Simulation summary

Q: What does hybrid DFT (HSE06) give for B2 MnPd [Pm3̄m] (remark: not the ground state)?
A: The DOS near EF (about ±0.2 eV) is 0.391 states/eV per atom, the DOS spin polarization near EF is -27.87 % and the highest spin moment of any atom is 4.497 μB.
Measurements on MnPd (P4/mmm) find an ordered moment of 4.4 μB (for Mn, neutron diffraction).

Task: estimate the DFT (PBEsol) result for LiBaP [P4/nmm].
Answer: formation energy -0.96 eV per atom

Task: estimate the PET-MAD-S 1.6+D3(BJ) (machine-learned potential) result for 3R-MoSe2 [R3m] (-1.6% uniaxial strain along [0001]).
Answer: average κL at 300 K 40.76 W m-1 K-1, lattice thermal conductivity κ⊥ (normal to c) at 300 K 59.67 W m-1 K-1, κph ∥ c at 300 K 2.933 W m-1 K-1 and average κL at 300 K (isotopically pure) 45.33 W m-1 K-1
In the lab, unstrained MoSe2 (P63/mmc) shows a thermal conductivity of 2.5 W/(m K) (along c, 295 K, time-domain thermoreflectance) and a thermal conductivity of 30 W/(m K) (in the basal plane, 295 K, frequency-domain magneto-optical Kerr effect).

Task: estimate the DFT-LDA result for TiZrSnS₂Se₄ [Cm] (remark: doubtful: it includes the strain energy of another functional's geometry).
Answer: formation energy -0.97 eV per atom

Q: What does DFT (r2SCAN) give for MgZrIrCo [F4̄3m] ((110) in-plane biaxial strain of +3%)?
A: The DOS near EF (about ±0.2 eV) is 0.300 states/eV per atom, the Fermi-surface average of vF is 3.306 10⁵ m/s, the strain energy per atom is 24.71 meV/atom and the avg. in-plane stress (+ = tension) is 7.847 GPa.

Q: What does r2SCAN+rVV10 give for Sc₆AlN₇ [R3̄]?
A: The CBM effective mass is 0.27 mₑ.

Q: What does hybrid DFT (HSE06) give for Ag2Rh3Zn [P4/mmm] (remark: doubtful; without LO-TO splitting)?
A: The highest Γ-point phonon frequency is 231 cm-1.

Task: estimate the DFT (PBEsol) result for TaRuCoAl [P4mm].
Answer: formation energy -0.49 eV per atom

Q: What does DFT (r2SCAN) give for Hf2SnS3Se3 [P3m1] (remark: doubtful: it includes the strain energy of another functional's geometry)?
A: The formation energy is -1.25 eV per atom.

Task: estimate the DFT (r2SCAN) result for Zr₄Ta₄AgAu₃ [I4mm].
Answer: atomic volume 19.2 A^3/atom

Task: estimate the DFT (PBEsol) result for Ga₂Sb [P6₃/mmc].
Answer: DOS near EF (about ±0.4 eV) 0.349 states/eV per atom and ω_max(Γ) of the simulation cell 145.3 cm-1

Q: What does r2SCAN+rVV10 give for SbAsTeSe2 [Cm] (remark: doubtful: it includes the strain energy of another functional's geometry)?
A: The formation energy is -0.14 eV per atom.

Q: What does DFT (r2SCAN) give for Mg₂NbAg₃ [P4/mmm] (in the unit cell of Mg₂NbPd₃) (remark: doubtful)?
A: The electron-phonon coupling parameter is 0.328.

Q: What does optPBE-vdW give for Y3FeNi2 [P4/mmm]?
A: The formation energy is -0.27 eV per atom.

Q: What does DFT-LDA give for Hf₃Pd [P4/mmm]?
A: The atomic volume is 18.8 A^3/atom.

Task: estimate the hybrid DFT (HSE06) result for Ti₃Mo [Immm].
Answer: formation energy -0.04 eV per atom

Q: What does Tersoff (force field) give for Si7C [P-4m2] (at 10 GPa) (remark: doubtful: it relaxed to a cell whose proportions differ from the given one's by over 8%)?
A: The atomic volume is 15.9 A^3/atom.

Q: What does DFT (PBEsol) give for In₂SbP [Cm]?
A: The G_Hill is 24.07 GPa, the Hill-averaged Young's modulus is 62.50 GPa, the ω_max(Γ) of the simulation cell is 296.8 cm-1, the enthalpy of mixing ΔH_mix from the P63mc end members InSb and InP is 48.81 meV/atom, the ν (Hill average) is 0.298 and the empirically predicted hardness HV is 3.635 GPa.

Task: estimate the SevenNet-0 (machine-learned potential) result for CuAu₂PdIn [P3m1].
Answer: formation energy -0.10 eV per atom

Task: estimate the EAM (force field) result for MoPt₂Cu [Pmmm].
Answer: bulk modulus 207 GPa

Q: What does DFT (r2SCAN) give for InAl₄AsPSb₃ [Cm]?
A: The atomic volume is 27.0 A^3/atom.

Task: estimate the optB88-vdW result for Ag₄Pd₄Ge [I4/mmm] (in the unit cell of Cu₄Ag₄Ge) (remark: doubtful).
Answer: DOS near EF (about ±0.2 eV) 0.387 states/eV per atom

Task: estimate the hybrid DFT (HSE06) result for Rb₂LiScCl₆ [Fm3̄m].
Answer: calculated smallest direct gap 5.409 eV

Task: estimate the PET-OMAD-S (machine-learned potential) result for GaAs (remark: without LO-TO splitting).
Answer: highest Γ-point phonon frequency 255 cm-1
In the lab, GaAs (F-43m) shows a highest zone-centre phonon of 269 cm⁻¹ (far-infrared ellipsometry).

Q: What does DFT (r2SCAN) give for Pb₄Sb₂O [I4/mmm]?
A: The calculated energy gap is 0.00 eV.

Task: estimate the vdW-DF3-opt2 result for pyrite TiO₂.
Answer: ω_max(Γ) of the simulation cell 670.4 cm-1

Task: estimate the DFT (PBEsol) result for Ge₅C₃ [Cm].
Answer: formation energy 0.60 eV per atom

Q: What does DFT (PBEsol) give for NbCoAg [P6₃/mmc]?
A: The lowest optical phonon frequency at Γ (imaginary shown as negative) is 48.17 cm-1.

Task: estimate the hybrid DFT (HSE06) result for PdSi2 [Fm-3m] (remark: without LO-TO splitting).
Answer: highest Γ-point phonon frequency 275 cm-1

Q: What does DFT (r2SCAN) give for LiAl₃ [Cmmm]?
A: The DOS near EF (about ±0.2 eV) is 0.364 states/eV per atom, the Fermi-surface average of vF is 11.31 10⁵ m/s, the free-carrier plasma energy averaged over all directions is 9.784 eV and the ρ0λ averaged over transport directions is 6.768 10⁻¹⁶ Ω m².

Task: estimate the OFR2 result for Ga₂Al₃As₅ [I4̄m2].
Answer: calculated smallest direct gap 1.530 eV

Task: estimate the DFT-LDA result for HfTiMoZn [P4mm].
Answer: DOS near EF (about ±0.2 eV) 0.861 states/eV per atom and Fermi-surface average of vF 3.534 10⁵ m/s